DFT results

ordered Hg₀.₅Cd₀.₅Te in P4̄m2, No. 115 by DFT (r2SCAN) -> atomic volume 35.4 Å^3/atom
H2 La1 Pt1 Tl1 in P6₃/mmc, No. 194 by DFT (r2SCAN) -> atomic volume 16.4 Å^3/atom
Sb1 Te6 Tl9 in I4, No. 79 by r²SCAN+rVV10 -> atomic volume 32.4 Å^3/atom
Cd7 Cu16 S16 Sn8 Te16 W1 in Cm, No. 8 by r²SCAN+rVV10 -> atomic volume 25.0 Å^3/atom
Li2Ba4Cd3P6 in Cmcm by DFT (r2SCAN) -> atomic volume 25.2 Å^3/atom
Zr2Ir6B in Fm-3m by DFT (r2SCAN) -> atomic volume 14.6 Å^3/atom
tetradymite-type Bi₂Te₂Se by r²SCAN+rVV10 -> atomic volume 33.1 Å^3/atom
Pd1 Ti5 in P4/mmm, No. 123 by r²SCAN+rVV10 -> atomic volume 16.5 Å^3/atom
Np1 O3 Rb1 in Pm3̄m, No. 221 by r²SCAN+rVV10 -> atomic volume 15.8 Å^3/atom
HfZrTi2As2 in I4mm by DFT (r2SCAN) -> atomic volume 17.5 Å^3/atom
Mo1 N2 Sc1 in C2/m, No. 12 by DFT (r2SCAN) -> atomic volume 10.5 Å^3/atom
MgCdS2 in Pmc21 by r²SCAN+rVV10 -> atomic volume 23.7 Å^3/atom
Cu1 N1 Sr1 in Pnma, No. 62 by DFT (r2SCAN) -> atomic volume 17.8 Å^3/atom [expt.: volume = 17.92 Å³/atom (diffraction)]
Al2 O7 Si2 in C2/m, No. 12 by DFT (r2SCAN) -> atomic volume 9.8 Å^3/atom
Al24 In8 P31 Sb1 in R3m, No. 160 by r²SCANh -> atomic volume 21.8 Å^3/atom
Gd1 Mn3 O12 V4 in Im3̄, No. 204 by r²SCAN+U -> atomic volume 10.3 Å^3/atom
As1 Au2 Cu1 Se4 in I4̄, No. 82 by r²SCAN+rVV10 -> atomic volume 23.7 Å^3/atom
Cu3 Li1 Te4 Ti1 in P4̄3m, No. 215 by r²SCAN+rVV10 -> atomic volume 24.6 Å^3/atom
La17 Mo1 O36 Sc6 in P1, No. 1 by hybrid DFT (HSE06) -> atomic volume 16.1 Å^3/atom
Ga1 Ir2 O24 Sr7 Ti6 in P1, No. 1 by DFT (r2SCAN) -> atomic volume 11.9 Å^3/atom
half-Heusler TiNiSb by DFT (r2SCAN) -> atomic volume 17.3 Å^3/atom [expt.: volume = 16.92 Å³/atom (diffraction)]
Bi1 P1 Th2 in R3̄m, No. 166 by DFT (r2SCAN) -> atomic volume 29.4 Å^3/atom
La1 S3 Sb1 in Pnma, No. 62 by DFT (r2SCAN) -> atomic volume 23.8 Å^3/atom
Cu1 In2 P1 Se2 in I4̄m2, No. 119 by r²SCANh -> atomic volume 24.9 Å^3/atom